Simulation summary

## InLiMg6O8 (P4/mmm, no. 123)
r2SCAN+rVV10 results
remark: doubtful
directionally averaged hole effective mass (harmonic mean): 1.504 m_0

## B2 FeV
GGA-PBEsol results
elastic tensor component C12: 205.6 GPa
elastic tensor component C44: 75.89 GPa
largest on-site spin moment: 0.924 Bohr magnetons
Hill-averaged Poisson ratio: 0.380
isotropic aggregate V_P: 6.405 km s⁻¹
v_t (polycrystal): 2.821 km s⁻¹
measured: ordered moment 0.9 μB (for Fe, ordered alloy, sublattice average, slight atomic disorder, neutron diffraction)

## GeIr3Si2Ti3 (P-6, no. 174)
MACE-MPA-0 (machine-learned potential) results
remark: without LO-TO splitting
highest-frequency Γ mode without LO–TO splitting: 420 1/cm

## LiFeS2O8 (C2/m)
GGA-PBE results
directionally averaged hole effective mass (harmonic mean): 1.736 m_0
largest on-site spin moment: 4.015 Bohr magnetons
measured: LiFeS2O8 (P21/c): ordered moment 4.33 μB (for Fe, 1.85 K, neutron powder diffraction)